Calculated properties

| crystal | space group | system | theory | result | experiment |
|---|---|---|---|---|---|
| Hf3Ti2O10 | #139 | - | PBEsol | mean atomic volume 10.0 Å3/atom | - |
| cubic perovskite KCdF3 | - | - | r2SCAN | nearest-neighbor distance averaged over all atoms 2.381 Å; a-axis lattice constant 4.399 Å; avg. NN distance at the Cd site (6 neighbors) 2.199 Å | - |
| PbSnSbCl | Amm2 | - | PBEsol | a-axis lattice constant 3.479 Å; b 4.779 Å; c 14.05 Å; ρ_calc 6.866 g/cm3; nearest-neighbor distance averaged over all atoms 2.993 Å | - |
| ZrMo5N6 | C2/m | - | r²SCAN+rVV10 | mean atomic volume 10.4 Å3/atom | - |
| tetragonal PbTiO3 | - | - | PBE | VRH shear modulus G 38.33 GPa; Hill Young's modulus E_H 95.86 GPa; elastic modulus C11 174.8 GPa; elastic modulus C12 80.82 GPa; elastic modulus C13 47.26 GPa | Young's modulus = 81 GPa (298 K), C11 = 237 GPa (tetragonal), C12 = 97 GPa (perovskite, 300 K, Brillouin scattering), C13 = 77 GPa (single crystal, Brillouin scattering) |
| Sn3SiO8 | #71 | +2.25% biaxial strain in (001), no Poisson relaxation | HSE06@PBE | computed lowest direct bandgap 2.719 eV | - |
| BaCrSb2 | #139 | 1.5 GPa | PBEsol | relative change in volume ΔV/V_0 -3.079 % | - |
| Ta4AlC3 MAX phase | - | (0001) biaxial strain, ε = +1.2% | PBEsol | mean atomic volume 12.8 Å3/atom | unstrained Ta4AlC3 (P63/mmc): volume = 12.64 Å³/atom (293 K, diffraction) |